compound; space group; lab value; method; result
FeCoNi2B2; Fmm2; -; r2SCAN; volume per atom 8.8 Å3/atom
ZnGaMoO4; R3m; -; r2SCAN+U; "largest atomic magnetic moment 1.81 μ_B; net magnetization 0.00 T; FM stabilisation energy against the most favourable competing order -25 meV per magnetic atom"
SrIrO4; Pbcn; -; r2SCAN; total magnetic moment per atom 0.00 Bohr magnetons per atom
TiGeMoO6; P-1; -; r2SCAN+U; formation energy -2.40 eV atom⁻¹
MnAl3Ge; Cm; -; r2SCAN; calculated energy band gap 0.00 eV
Co4Pd12S7; I-43m; -; r2SCAN; formation energy -0.12 eV atom⁻¹
WPt3(2 1 3) slab; I4/mmm; -; r2SCAN; surface energy 2.35 J/m^2
Ac2NI3; C2/m; -; vdW-DF-cx; total magnetic moment per atom 0.00 Bohr magnetons per atom
vanadia; C2/m; V2O5 (Pmmn): highest zone-centre phonon = 992 cm⁻¹ (Raman spectroscopy); a learned potential, harmonic, on a structure that the potential relaxed and DFT didn't; "frequency of the softest zone-centre optic mode with a machine-learning interatomic potential (negative when imaginary) 18 cm-1; highest zone-centre mode wavenumber from an ML force field neglecting LO/TO splitting 1083 cm-1; lowest vibrational wavenumber among modes that double the unit cell (machine-learned force field, negative when imaginary) 12 cm-1; largest imaginary phonon frequency from a machine-learning potential (given as negative, 0 if none) 0 cm-1; highest phonon frequency from a machine-learned interatomic potential 1085 cm-1; mean phonon frequency ⟨ω⟩ (MLIP) 420 cm-1"
CoSnF7; R-3; -; r2SCAN+U+rVV10; total magnetic moment per atom 0.00 Bohr magnetons per atom
MgSiO2(TeO3); P-1; -; r2SCAN+rVV10; "ρ 4.17 g cm⁻³; energy relative to the most stable decomposition products 117 meV atom⁻¹; atomisation energy per atom 5.19 eV atom⁻¹"
Fe3Pt4Cu; P4/mmm; -; r2SCAN; "exothermicity of reaction with solid S 0.79 eV per S atom; first-step mass gain due to S uptake 19.0 %"
Nb2InSn; Cm; -; r2SCAN; DOS at EF 0.80 per eV per atom
Tl2CoF6; F-43m; -; HSE06; calculated energy band gap 2.68 eV
NbPd3Te3; P21/m; -; r2SCAN+rVV10; volume per atom 21.8 Å3/atom
GAG; P-3m1; -; r2SCAN; "G-modulus 78 GPa; Young's modulus 206 GPa"